First-principles data

Task: estimate the r2SCAN+SOC result for the (100) facet of MoIr₄Cu₃Al₄ [C2, no. 5] (film 4.1 angstroms in thickness).
Answer: mean density of states in a window of roughly ±0.2 eV centred on EF 0.703 states/eV per atom

Task: estimate the DFT-PBEsol result for Ta substituting for Ti in TiNi3Ge2 [P63/mmc] (1 in 6).
Answer: mean density of states in a window of roughly ±0.4 eV centred on EF 0.686 states/eV per atom

Q: What does DFT-PBEsol give for the (010) facet of SrWO₄ [P2/c, no. 13] (film 5.8 angstroms in thickness)?
A: The electron affinity is 2.3 eV.

Q: What does MACE-MPA-0 (machine-learned potential) give for Au₃Cu [I4/mmm, no. 139]?
A: The atomic volume is 17 Å3/atom.
Measurements on Au3Cu (Pm-3m) find a volume of 17.07 Å³/atom (diffraction).

Task: estimate the r2SCAN+rVV10 result for a substitutional C impurity at the O site in Ca₄IrO₆ [R3̄c, no. 167] (1 of 24 replaced) (remark: doubtful: it includes the strain energy of another functional's geometry).
Answer: substitution energy E_sub 5.6 eV

Task: estimate the DFT-HSE06 result for the (010) facet of Ag₇Cu₃ [Amm2, no. 38] (film 6.0 angstroms in thickness) (remark: doubtful: it includes the strain energy of another functional's geometry).
Answer: surface energy 0.9 J/m²

Task: estimate the MACE-MPA-0 (machine-learned potential) result for the (110) facet of AuAgIn [I4mm, no. 107] (film 15.2 angstroms in thickness).
Answer: surface energy 0.4 J/m²

Q: What does r2SCAN+SOC give for the (110) facet of ZrAgAl [Cmcm, no. 63] (film 9.1 angstroms in thickness)?
A: The mean density of states in a window of roughly ±0.2 eV centred on EF is 0.717 states/eV per atom.